Computed values

## LiScCoH5 (P4/nmm), +3% biaxial strain in the (001) plane
DFT-PBE results
strain energy: 5.844 meV atom⁻¹
avg. in-plane stress (+ = tension): 3.827 GPa

## Al1 Cu1 Mn4 Se8 (F-43m)
PET-OMat-S (machine-learned potential) results
remark: without LO-TO splitting
highest optical phonon frequency at Γ: 321 1/cm

## Cd3 P1 Sb1 (Pmm2), +1% biaxial strain in the (001) plane, other dimensions held
DFT-PBEsol results
⟨d_NN⟩: 2.728 Å
minimum distance from Cd to its nearest neighbors: 2.667 Å
distance from cadmium to the furthest atom in its first coordination sphere: 3.512 Å

## Nb1 O4 Sc1 (Cmmm)
SevenNet-l3i5 (machine-learned potential) results
K_0: 186 GPa

## Cu3 S2 Se1 (P-6m2)
rev-vdW-DF2 results
mean density of states in a window of roughly ±0.4 eV centred on E_F: 0.308 states/eV per atom

## Br3 Cs1 Hg1 (Pm-3m)
DFT (LDA) results
V/N: 32.7 A^3/atom
lab value: volume 38.42 Å³/atom (diffraction)

## ordered Sc0.5Al0.5N (P4/mmm)
PET-OMat-S (machine-learned potential) results
Hill shear modulus: 164.3 GPa
isotropic Young's modulus in the Voigt–Reuss–Hill (VRH) scheme: 390.7 GPa
second-order elastic constant C11: 454.1 GPa
second-order elastic constant C12: 55.23 GPa
second-order elastic constant C13: 124.0 GPa
second-order elastic constant C33: 368.7 GPa

## HgZnS2 (P3m1), -3% uniaxial strain along [11-20]
SevenNet-l3i5 (machine-learned potential) results
strain energy: 3.333 meV atom⁻¹
applied uniaxial stress (σ > 0 for tension): -1.531 GPa

## YLaAl2O6 (R3)
DFT-PBEsol results
electron effective mass m*: 0.64 m_0

## ordered Mg0.5Zn0.5O (Cm), -1.5% biaxial strain in the (001) plane
PET-OMAD-S+D3(BJ) (machine-learned potential) results
strain energy: 2.728 meV atom⁻¹
avg. in-plane stress (+ = tension): -2.579 GPa

## ordered In0.5Ga1.5O3 (R-3)
HSE06@PBE results
calculated minimum direct band gap: 3.792 eV
lab value: In0.5Ga1.5O3 (alloy, monoclinic beta-Ga2O3 type (dominant), C2/m): band gap 4.55 eV (film)

## cinnabar HgTe, +2.25% biaxial strain in the (0001) plane
DFT-PBEsol results
lattice constant a: 4.613 Å
cell length c: 9.955 Å
density: 8.912 g cm⁻³
⟨d_NN⟩: 2.733 Å
minimum distance from Te to its nearest neighbors: 2.733 Å
distance from tellurium to the furthest atom in its first coordination sphere: 2.733 Å
lab value: unstrained HgTe (F-43m): density 8.17 g/cm³

## CoNi3GeSi3 (Pm)
MACE-MPA-0 (machine-learned potential) results
V/N: 12.3 A^3/atom

## Ag2 Al1 Li1 (Fm-3m)
PET-MAD-S 1.6 (machine-learned potential) results
K_0: 78 GPa

## InB4N3As2 (Cm)
r²SCAN+D3(BJ) results
average of the 2 shortest interatomic distances from the In site: 2.145 Å

## B1 Pt1 (P6_3/mmc)
LAK results
mean density of states in a window of roughly ±0.2 eV centred on E_F: 0.404 states/eV per atom
Fermi velocity averaged over the Fermi surface: 6.389 10⁵ m/s

## As1 B1 Ga1 N1 (P-6m2)
PBE+D3(BJ) results
heat of formation: 0.18 eV per atom

## As2 Bi1 Hf3 Ru3 (P3)
DFT-PBEsol results
lattice constant a: 6.715 Å
cell length c: 3.926 Å
density: 12.97 g cm⁻³
⟨d_NN⟩: 2.604 Å
minimum distance from As to its nearest neighbors: 2.511 Å
distance from arsenic to the furthest atom in its first coordination sphere: 2.724 Å

## Zr2VTiSe8, sheet
DFT-PBE results
magnetization M: 0.09 μB per atom

## As1 Sb1 Se3, freestanding sheet
HSE06@PBE results
remark: doubtful
electron affinity (EA): 4.39 eV

## ordered Sn0.5Ge0.25Si0.25O2 (I-4)
HSE06@PBE results
calculated bandgap energy: 3.40 eV

## PbZn5S6 (P3m1)
DFT-PBEsol results
electron effective mass m*: 0.82 m_0

## In2 N4 Sc1 Y1 (Pmm2), +1.6% uniaxial strain along [100]
optB86b-vdW results
strain energy: 2.927 meV atom⁻¹
applied uniaxial stress (σ > 0 for tension): 4.655 GPa

## Bi1 Ge1 Sb1 Te4, freestanding sheet, +4% uniaxial strain in its plane, at right angles to a shortest lattice vector
DFT-PBE results
electron effective mass m*: 0.14 m_0

## HfTi3AlN3 (P-3m1)
PET-OMat-S (machine-learned potential) results
second-order elastic constant C44: 132.1 GPa
ν (Hill average): 0.228
v_L (polycrystal): 7.252 km/s
transverse elastic wave velocity in the polycrystal: 4.303 km/s
Debye characteristic temperature from elastic data: 619.1 K

## Al2 Ga1 Lu1 O6 (C2/m)
optB88-vdW results
remark: doubtful
orientationally averaged effective hole mass (harmonic average): 2.027 m_0

## MgCdTe2 (I-42d)
DFT (LDA) results
Hill shear modulus: 12.00 GPa
isotropic Young's modulus in the Voigt–Reuss–Hill (VRH) scheme: 33.05 GPa
second-order elastic constant C11: 53.16 GPa
second-order elastic constant C12: 40.37 GPa
second-order elastic constant C13: 40.72 GPa

## ordered Ca0.5Ba0.5TiO3 (P4/mmm)
SevenNet-l3i5+D3(BJ) (machine-learned potential) results
heat of formation: -3.17 eV per atom

## Cd1 Sb1 (Pbca), -1.5% biaxial strain in the (001) plane
DFT (LDA) results
lattice constant a: 6.292 Å
cell length b: 8.036 Å
cell length c: 8.582 Å
density: 7.170 g cm⁻³
⟨d_NN⟩: 2.757 Å
minimum distance from Cd to its nearest neighbors: 2.757 Å
lab value: Cd1 Sb1 (Pbca): a = 6.471, b = 8.253, c = 8.526 Å (diffraction, on the paper's own axes); unstrained Cd1 Sb1 (Pbca): density 6.66 g/cm³

## ordered ScGa0.5Al0.5S3 (R3), +2% uniaxial strain along [0001]
GW (G0W0 from PBE) results
calculated minimum direct band gap: 2.777 eV

## ZnPb3 (Fm-3m)
PET-OMat-S (machine-learned potential) results
V/N: 29.0 A^3/atom

## ordered W0.75Mo0.25S2 (Pmm2)
PBE+D3(BJ) results
remark: doubtful
electron effective mass m*: 0.60 m_0